crystal; symmetry; system; observed; method; result
BaAgO2; P4/mmm, no. 123; -; -; r2SCAN; lattice parameter a 4.274 Å
TiAl2; P6_3/mmc, no. 194; -; -; r2SCAN; "lattice parameter a 5.115 Å; unit cell dimension c 8.373 Å"
CsCuS4; P2_12_12_1, no. 19; -; a = 5.25, b = 8.709, c = 13.45 Å (diffraction, on the paper's own axes); HSE06; "lattice parameter a 5.299 Å; cell length b 9.100 Å; unit cell dimension c 13.90 Å"
SnGe2Si3N8; R3m, no. 160; substitutional bismuth on the germanium site (Bi_{Ge}) (4-fold site), 1 in 4; -; r2SCAN; "lattice parameter a 5.804 Å; unit cell dimension c 14.48 Å; mean distance between the dopant and its 4 nearest neighbours 2.150 Å; relative change in volume per atom 4.941 %"
YAgCu; I4mm, no. 107; substitutional calcium on the yttrium site (Ca_{Y}), 1 in 9; -; r2SCAN; "lattice parameter a 3.576 Å; unit cell dimension c 9.123 Å; mean distance between the dopant and its 10 nearest neighbours 3.009 Å; relative change in volume per atom 0.231 %"
ScPd7P2; I4/mmm, no. 139; -; -; r2SCAN; "lattice parameter a 3.971 Å; unit cell dimension c 19.50 Å"
Ni3Sn-type Ni3In; -; -; a = 5.32 Å (Ni3Sn type); r2SCAN; "lattice parameter a 5.288 Å; unit cell dimension c 4.185 Å"
cubic perovskite TlMnCl3; Pm-3m, no. 221; substitutional indium on the manganese site (In_{Mn}), 1 in 6; -; r2SCAN; "lattice parameter a 5.062 Å; mean distance between the dopant and its 6 nearest neighbours 2.662 Å; relative change in volume per atom 3.579 %"
LaVO4; P2_1/c, no. 14; -; b = 7.276, c = 6.717 Å (monoclinic monazite, 300 K, P21/n setting, powder XRD, on the paper's own axes); r2SCAN; "lattice parameter a 6.723 Å; cell length b 7.291 Å; unit cell dimension c 8.399 Å; lattice angle β of the conventional cell 125.7 degrees"
Ca2Rh3Ni; R-3m; Co substituting for Ni, 1 in 4; -; PBEsol; "lattice parameter a 5.276 Å; unit cell dimension c 12.38 Å; mean distance between the dopant and its 6 nearest neighbours 2.546 Å; relative change in volume per atom 0.040 %"
Nb4GeSe8; C2/m, no. 12; -; -; r2SCAN+rVV10; "lattice parameter a 27.38 Å; cell length b 3.492 Å; unit cell dimension c 6.026 Å; ρ 6.356 g/cm3; avg. NN distance rNN 2.601 Å; lattice angle β of the conventional cell 102.6 degrees"
Zr4FeCo; I422; -; -; r2SCAN; "lattice parameter a 6.260 Å; unit cell dimension c 5.670 Å"
Sc2HfSiO7; Cm, no. 8; substitutional selenium on the oxygen site (Se_{O}) (site 3 of 5), 14.3% Se; -; HSE06; "lattice parameter a 7.678 Å; cell length b 8.176 Å; unit cell dimension c 5.602 Å; mean distance between the dopant and the closest atom 2.256 Å; relative change in volume per atom 12.07 %"
thortveitite-type In2Ge2O7; C2/m, no. 12; -; a = 6.647, b = 8.773, c = 4.918 Å (300 K, X-ray diffraction, on the paper's own axes); r2SCAN; "lattice parameter a 6.700 Å; cell length b 8.825 Å; unit cell dimension c 4.944 Å; lattice angle β of the conventional cell 102.5 degrees"
La5Ag2Sn; I4/mcm, no. 140; substitutional potassium on the lanthanum site (K_{La}) (12-fold site), 1 in 20; -; r2SCAN; "lattice parameter a 8.591 Å; unit cell dimension c 13.65 Å; mean distance between the dopant and its 12 nearest neighbours 3.686 Å; relative change in volume per atom 0.540 %"
MgLaRhGe2; I-4m2, no. 119; substitutional strontium on the lanthanum site (Sr_{La}), 1 in 5; -; r2SCAN; "lattice parameter a 4.216 Å; unit cell dimension c 11.20 Å; mean distance between the dopant and its 16 nearest neighbours 3.384 Å; relative change in volume per atom 0.456 %"
Ba2Pd4AuSb3; P-4m2, no. 115; -; -; PBEsol; "lattice parameter a 4.672 Å; unit cell dimension c 10.61 Å"
NbPO5; P4/nmm, no. 129; -; -; r2SCAN; "lattice parameter a 6.428 Å; unit cell dimension c 4.090 Å"
Ruddlesden-Popper K3Zn2F7; -; substitutional calcium on the potassium site (Ca_{K}) (12-fold site), 1 in 6; -; r2SCAN; "lattice parameter a 4.069 Å; unit cell dimension c 21.52 Å; relative change in volume per atom 2.748 %"
Sb4Te3; R-3m, no. 166; substitutional sulfur on the tellurium site (S_{Te}) (3-fold site), 3.7% S; -; r2SCAN; "lattice parameter a 4.303 Å; unit cell dimension c 43.46 Å; mean distance between the dopant and its 3 nearest neighbours 2.692 Å; relative change in volume per atom -0.441 %"
InCuHfSe3; Cmcm, no. 63; substitutional cadmium on the indium site (Cd_{In}), 1 in 6; -; r2SCAN; "lattice parameter a 3.820 Å; cell length b 14.33 Å; unit cell dimension c 10.10 Å; mean distance between the dopant and its 12 nearest neighbours 3.454 Å; relative change in volume per atom -1.260 %"
YScIr; P-62m; -; -; r2SCAN; "lattice parameter a 7.085 Å; unit cell dimension c 4.507 Å; ρ 8.290 g/cm3; avg. NN distance rNN 2.790 Å; closest atom–atom distance 2.686 Å"
Hf3Ge2; P4/mbm; In substituting for Hf (4-fold site), 1 in 18; -; r2SCAN; "lattice parameter a 7.118 Å; unit cell dimension c 3.701 Å; mean distance between the dopant and its 4 nearest neighbours 2.859 Å; relative change in volume per atom 0.062 %"
Rb4CuSi2O7; P-1, no. 2; -; -; HSE06; "lattice parameter a 6.330 Å; cell length b 7.158 Å; unit cell dimension c 7.224 Å"
Sc2Ru12P7; P-6, no. 174; -; -; r2SCAN; "lattice parameter a 9.290 Å; unit cell dimension c 3.889 Å"
chalcopyrite CuGaTe2; -; -; a = 6.013, c = 11.92 Å (chalcopyrite); r2SCAN; "lattice parameter a 6.036 Å; unit cell dimension c 12.00 Å"
MgRh2Zn2; P4/mbm; -; -; r2SCAN; "lattice parameter a 6.896 Å; unit cell dimension c 3.058 Å; ρ 8.243 g/cm3; avg. NN distance rNN 2.544 Å; closest atom–atom distance 2.503 Å"
AgTaCl6; R-3, no. 148; substitutional nickel on the silver site (Ni_{Ag}), 1 in 4; -; r2SCAN; "lattice parameter a 6.267 Å; unit cell dimension c 17.58 Å; mean distance between the dopant and its 6 nearest neighbours 2.426 Å; relative change in volume per atom -0.101 %"
NaSr4B3N6; Im-3m, no. 229; -; a = 7.568 Å (diffraction), density = 3.754 g/cm³ (cubic, calculated from X-ray cell); r2SCAN; "lattice parameter a 7.536 Å; ρ 3.802 g/cm3; avg. NN distance rNN 1.812 Å; mean nearest-neighbour (NN) distance of strontium for a coordination number of 6 2.719 Å"
HBiSe2O6; Cmc21; Ge substituting for Bi, 1 in 4; -; rVV10; "lattice parameter a 5.660 Å; cell length b 6.928 Å; unit cell dimension c 17.45 Å; mean distance between the dopant and its 5 nearest neighbours 2.069 Å; relative change in volume per atom -0.088 %"
WInO4; P2_1/c, no. 14; -; -; r2SCAN; "lattice parameter a 5.716 Å; cell length b 4.756 Å; unit cell dimension c 5.696 Å; ρ 8.319 g/cm3; avg. NN distance rNN 1.971 Å; lattice angle β of the conventional cell 110.8 degrees"
Zr2N2O; C2/m; -; -; HSE06; "lattice parameter a 10.68 Å; cell length b 4.212 Å; unit cell dimension c 6.957 Å; ρ 5.381 g/cm3; avg. NN distance rNN 2.087 Å; lattice angle β of the conventional cell 116.8 degrees"